wolframite-type magnesium molybdate
functional: r2SCAN
remark: doubtful: it includes the strain energy of another functional's geometry
energy of formation: -2.5 eV/atom
expt.: MgMoO4 (C2/m): formation enthalpy -329.9 kcal/mol (298 K)

rock-salt ZrN (Fm-3m)
functional: r2SCAN
volume: 12 Å³/atom
expt.: volume 11.99 Å³/atom (diffraction)

Rh5Pt (P4/mmm)
functional: PBEsol
volume: 14 Å³/atom

Ga$_{7}$AlN$_{5}$As$_{3}$ (P3m1), biaxially strained by -3% in the (0001) plane
functional: SOGGA
density of states within about 0.4 eV of the Fermi level: 0.120 states/eV per atom
energy relative to the unstrained cell: 21.50 meV/atom
mean in-plane stress, positive in tension: -7.941 GPa

Sn3Pb3Si2 (P3m1), -0.5% biaxial strain in the (0001) plane
functional: r2SCAN
density of states within about 0.2 eV of the Fermi level: 0.204 states/eV per atom
energy relative to the unstrained cell: 0.380 meV/atom
mean in-plane stress, positive in tension: -0.382 GPa

high-temperature tetragonal niobium oxide phosphate
functional: HSE06
volume: 12 Å³/atom
expt.: NbPO5 (P4/n): volume 11.97 Å³/atom (298 K, diffraction)

EuSnSeTe (R-3m)
functional: HSE06
net moment: 1.8 μB/atom

NaAgGa2Te4 (I-4), -1.5% biaxial strain in the (001) plane
functional: HSE06
volume: 32 Å³/atom